DFT results

HSE06 gives cubic BaF2 in Fm-3m a volume per atom of 20 A^3/atom. In the lab, BaF2 (Fm-3m) shows a volume of 19.86 Å³/atom (diffraction).
PET-OMAD-S (machine-learned potential) gives ZrTiSn in P4/nmm a volume per atom of 20 A^3/atom.